{"compound": "KGa5Sn8O16", "space_group": "I-4", "method": "r2SCAN with independent particles and HSE06's gap, at 589 nm", "birefringence at 589 nm, if that lies below the direct gap": 0.042, "refractive index at 589 nm, if that lies below the direct gap": 1.98}
{"compound": "ZrTe2I2", "space_group": "C2/m", "method": "r2SCAN+rVV10", "hole mass in the heaviest direction [mₑ]": 6.83, "holes' distance to the next band at their edge [eV]": 0.23, "electrons' least distance to the next band, among the states near their edge [eV]": 0.28, "holes' least distance to the next band, among the states near their edge [eV]": 0.13, "complexity factor of the electrons": 3.4}
{"compound": "Li5N2H", "space_group": "Imm2", "method": "DFT (r2SCAN)", "net moment [μB/atom]": 0.00}
{"compound": "LiMg2In2", "space_group": "Cmcm", "method": "DFT-PBEsol", "net moment [μB/atom]": 0.00}
{"compound": "NaZnP", "space_group": "P4/nmm", "method": "hybrid DFT (HSE06)", "static permittivity": 16.0}
{"compound": "PaO2Br", "space_group": "Cmcm", "method": "DFT (r2SCAN)", "energy of formation [eV/atom]": -3.26}
{"compound": "LiAu3", "space_group": "P63/mmc", "method": "DFT (r2SCAN)", "phonon-limited resistivity at 300 K along the best direction in r2SCAN [μΩ cm]": 3.59, "ratio of the highest to the lowest resistivity by direction in r2SCAN": 1.97, "phonon-limited resistivity at 77 K by Ziman's formula in r2SCAN [μΩ cm]": 1.08, "rise of the phonon-limited resistivity with temperature at 300 K in r2SCAN [% per K]": 0.35, "Drude lifetime of the electrons at 300 K in r2SCAN [fs]": 21.5, "plasma energy in r2SCAN [eV]": 6.52}
{"compound": "BaHfAs2", "space_group": "P63/mmc", "method": "r2SCAN+rVV10", "width of the clear window above the lowest plasmon [eV]": 0.11, "width of the hyperbolic range of photon energy [eV]": 0.00, "chroma C*": 9, "lightness L*": 69, "redness a*": -1, "yellowness b*": 9}
{"compound": "cubic K2SiF6", "space_group": "Fm-3m", "method": "r2SCAN+rVV10", "volume [Å³/atom]": 13.9, "measured": "volume = 14.47 Å³/atom (diffraction)"}
{"compound": "MgZn5O6", "space_group": "Cm", "method": "DFT (r2SCAN)", "energy of formation [eV/atom]": -1.83}
{"compound": "Yb2InPb2", "space_group": "Cmmm", "method": "DFT (r2SCAN)", "energy of formation [eV/atom]": -0.55}
{"compound": "hexagonal Li2O2", "space_group": "P63/mmc", "method": "DFT (r2SCAN)", "electronic permittivity": 2.88, "lowest optical vibration at Γ [cm⁻¹]": 136, "highest vibration at Γ, with the longitudinal shift [cm⁻¹]": 835}
{"compound": "TlBiTe2", "space_group": "R-3m", "method": "r2SCAN+rVV10", "density [g/cm³]": 7.97, "energy above competing phases [meV/atom]": -39, "cohesive energy [eV/atom]": 2.80, "measured": "density = 8.06 g/cm³ (rhombohedral, experimental density)"}
{"compound": "LuAcS3", "space_group": "Pnma", "method": "hybrid DFT (HSE06)", "calculated band gap [eV]": 1.51}
{"compound": "Ru2Pd2Be3", "space_group": "I4/mmm", "method": "DFT (r2SCAN)", "net moment [μB/atom]": 0.00}
{"compound": "RbTi2(PO4)3", "space_group": "R-3c", "method": "the Bethe-Salpeter equation (on r2SCAN's bands)", "total oscillator strength of the first bright exciton [per nm³]": 0.12, "height of the lowest singlet exciton above the lowest triplet [meV]": 125.7, "best-polarised oscillator strength of the first bright exciton [per nm³]": 0.4, "binding energy of the lowest singlet exciton by the Bethe-Salpeter equation [eV]": 1.241, "height of the first bright exciton above the lowest singlet [meV]": 217, "separation of the lowest singlet from the first that isn't dark [meV]": 84}
{"compound": "CsLa(CN2)2", "space_group": "R-3m", "method": "hybrid DFT (HSE06)", "calculated band gap [eV]": 4.16}
{"compound": "Cs2NaBiBr6", "space_group": "Fm-3m", "method": "hybrid DFT (HSE06)", "calculated band gap [eV]": 3.87}
{"compound": "GaAlSb2", "space_group": "R3m", "method": "DFT (r2SCAN)", "volume [Å³/atom]": 29.2}
{"compound": "ThUOs4", "space_group": "F-43m", "method": "DFT (r2SCAN)", "net moment [μB/atom]": 0.35}
{"compound": "Cs2TiO3", "space_group": "Cmce", "system": "gap: G0W0", "method": "G0W0@r2SCAN", "calculated least direct gap by G0W0, before the exciton [eV]": 6.52}
{"compound": "Mg2Tl", "space_group": "Pnma", "method": "DFT (r2SCAN)", "volume [Å³/atom]": 22.9}
{"compound": "CaCu5-type YCu5", "method": "DFT (r2SCAN)", "share of sunlight that a flat surface absorbs [%]": 28, "plasmonic quality −ε1/ε2 at 555 nm": 0.70, "reflectance at 555 nm [%]": 62, "transmittance of daylight through a film 10 nm thick [%]": 38, "contrast of the reflectance between polarisations at 555 nm [points]": 11, "ratio of the second-greatest to the greatest of the three principal plasma energies": 0.62}
{"compound": "CsTaO3", "space_group": "R3m", "method": "DFT (r2SCAN)", "remark": "without LO-TO splitting", "top optical phonon [cm-1]": 610}